crystal  symmetry  case  experiment  theory  remark  volume [Å³/atom]
ordered Mg₀.₅Zn₀.₅O  P3m1, No. 156  ε_biax = +1% in the (101̄0) plane  -  PBE+D3  -  12
Co₈Fe₂MnPt  Pmm2, No. 25  -  -  PET-OMat-S (machine-learned potential)  -  11
IrNi₃Si₈  R3̄m, No. 166  ε_biax = +1.2% in the (0001) plane  -  PET-MAD-S 1.6 (machine-learned potential)  -  14
AgCo  R3̄m, No. 166  AFM, alternating (112̄0) planes  -  DFT (PBEsol)  -  14
I₃P₃Sc₈  C2/m, No. 12  ε_[001] = -1.5%, uniaxial  -  r2SCAN meta-GGA  -  24
CsF₂N₂Re  C2/c, No. 15  -  -  PET-OMat-S+D3(BJ) (machine-learned potential)  -  19
O₆PbSrTi₂  P4/mmm, No. 123  -  -  DFT (PBEsol)  -  12
CoW₅  Cmmm, No. 65  under 2.5 GPa  -  DFT (PBEsol)  -  15
wurtzite zinc telluride  -  -  volume = 27.59 Å³/atom (diffraction)  PET-OMat-S (machine-learned potential)  -  30
B₆CoFe₃Ni₂  Amm2, No. 38  -  -  MACE-MPA-0 (machine-learned potential)  -  8
alpha-TiO  C2/m  +2% biaxial strain in the (001) plane  unstrained TiO (C2/m): volume = 10.80 Å³/atom (diffraction)  GFN1-xTB (tight binding)  doubtful: it relaxed to a cell whose proportions differ from the given one's by over 8%  11
ordered NbAs₀.₂₅P₀.₇₅  C2, No. 5  ε_biax = +1% in the (001) plane  -  DFT (PBE)  -  17
Ti2CuAl  Cmmm  +2.4% uniaxial strain along [100]  -  PET-OMat-S (machine-learned potential)  -  15
STe₂Zn₃  Cm, No. 8  ε_biax = +3% in the (010) plane  -  DFT (PBE)  -  27
Nb₃Se₈V  P3m1, No. 156  -  -  PBE+D3(BJ)  -  20
Na₆SiTe  P6̄m2, No. 187  -  -  PET-OMat-S (machine-learned potential)  -  29
AsClGa₂  P6̄m2, No. 187  -  -  rev-vdW-DF2  -  31
CoMnPt₆  R3̄m, No. 166  -  -  DFT (PBEsol)  -  15
ordered In₀.₅Al₀.₅Sb  Cm, No. 8  ε_biax = +1.5% in the (010) plane  -  PET-MAD-S 1.6 (machine-learned potential)  -  33
BeGaPt₂  Fm3̄m, No. 225  -  -  SevenNet-0 (machine-learned potential)  -  13
Si₄TaW  Cmmm, No. 65  -  -  DFT (PBE)  -  14
lutetium tantalate  P4̄m2, No. 115  -  LuTaO4 (P2/c): volume = 11.92 Å³/atom (diffraction)  r2SCAN meta-GGA  -  11
B₂InN₂Sb  Cm, No. 8  -  -  rVV10  -  21
YScAlN3  P3m1  -  -  PET-MAD-S 1.6+D3(BJ) (machine-learned potential)  -  11